{"formula": "Ba2BiRh4Sb3", "sg": "P-4m2, tetragonal", "xc": "r²SCAN", "volume [Å³ per atom]": 24}
{"formula": "Ca3Ce2N6U", "sg": "C2/m, monoclinic", "xc": "r²SCAN", "volume [Å³ per atom]": 16}
{"formula": "C4H14Cl2N2S2Te", "sg": "P-1", "xc": "r²SCAN+rVV10", "volume [Å³ per atom]": 12, "experiment": "volume 12.28 Å³/atom (183 K, diffraction)"}
{"formula": "Mg3NY3", "sg": "Fd-3m, cubic", "xc": "r²SCAN", "volume [Å³ per atom]": 22}
{"formula": "AlLaO6W", "sg": "P312, trigonal", "xc": "r²SCAN", "volume [Å³ per atom]": 13}
{"formula": "Cu2NbPd8", "sg": "C2/m, monoclinic", "xc": "r²SCAN", "volume [Å³ per atom]": 15}
{"formula": "C22H42N4NiO6", "sg": "P-1, triclinic", "xc": "r²SCAN+rVV10", "volume [Å³ per atom]": 8}
{"formula": "ReSiV2", "sg": "Ama2, orthorhombic", "xc": "r²SCAN", "volume [Å³ per atom]": 13}
{"formula": "Pd7InBi2Te2", "sg": "I4/mmm", "xc": "r²SCAN", "volume [Å³ per atom]": 21}
{"formula": "Se3Tb2", "sg": "Pnma, orthorhombic", "xc": "r²SCAN", "volume [Å³ per atom]": 25}
{"formula": "AlKLi4O4", "sg": "P21/c, monoclinic", "xc": "r²SCAN", "volume [Å³ per atom]": 11}
{"formula": "Sc2MoCr", "sg": "P4mm", "xc": "r²SCAN", "volume [Å³ per atom]": 19}
{"formula": "ordered NiGe0.75Si0.25", "sg": "P21/m, monoclinic", "xc": "r²SCAN", "volume [Å³ per atom]": 13}
{"formula": "Hf4Sb7Sn", "sg": "Pm, monoclinic", "xc": "r²SCAN", "volume [Å³ per atom]": 24}
{"formula": "Ca2CrO6Ru", "sg": "C2/m, monoclinic", "xc": "r²SCAN+U", "volume [Å³ per atom]": 11}
{"formula": "CsF6NiSc", "sg": "Imma, orthorhombic", "xc": "r²SCAN+U", "volume [Å³ per atom]": 16}
{"formula": "Mn3Pt12Rh", "sg": "P4/mmm, tetragonal", "xc": "r²SCAN", "volume [Å³ per atom]": 15}
{"formula": "La2AuGa12", "sg": "P4/nbm", "xc": "r²SCAN", "volume [Å³ per atom]": 20}
{"formula": "Ni3Rh2", "sg": "R-3m", "xc": "r²SCAN", "volume [Å³ per atom]": 12}
{"formula": "AuGaSr", "sg": "Imm2, orthorhombic", "xc": "r²SCAN", "volume [Å³ per atom]": 24}
{"formula": "InZn4Zr5", "sg": "P4/mmm, tetragonal", "xc": "r²SCAN", "volume [Å³ per atom]": 19}
{"formula": "IrNi8V2", "sg": "C2/m, monoclinic", "xc": "r²SCAN", "volume [Å³ per atom]": 11}
{"formula": "AlS6ScY2", "sg": "R3, rhombohedral", "xc": "r²SCAN", "volume [Å³ per atom]": 22}
{"formula": "AcCuOsO6", "sg": "P1", "xc": "r²SCAN", "volume [Å³ per atom]": 14}